DFT results

Compound, Symmetry, Case, Method, Remark, Computed band gap [eV], measured
CuZn₂Al, "Pmm2, orthorhombic", -, LDA, -, 0.00, -
chalcopyrite AgAlS₂, "I4̄2d, tetragonal", "ε_[001] = -2%, uniaxial", HSE06, -, 3.18, "unstrained AgAlS2 (I-42d): band gap = 3.13 eV (single crystal, room-temperature gap)"
MgCdZnS3, P3m1, -2.4% biaxial strain in the (0001) plane, HSEsol, -, 2.67, -
MoPtNi2, I-4m2, -, HSE06, -, 0.00, -
Hg₂Zn₃Se₄Te, "R3m, rhombohedral", "(0001) in-plane biaxial strain of +1%, no out-of-plane cell relaxation", LDA, -, 0.00, -
LiAlSi₂O₆, "C222, orthorhombic", -, sX-LDA, -, 6.45, -
Ag2BiGaS4, I-4, on the lattice of Ag2BiGaSe4, RS-DDH+SOC, -, 1.87, -
gamma-WO₃, -, -, r2SCAN0+SOC, doubtful: this method may have relaxed the cell to another structure than the given one, 3.89, band gap = 2.7 eV (indirect)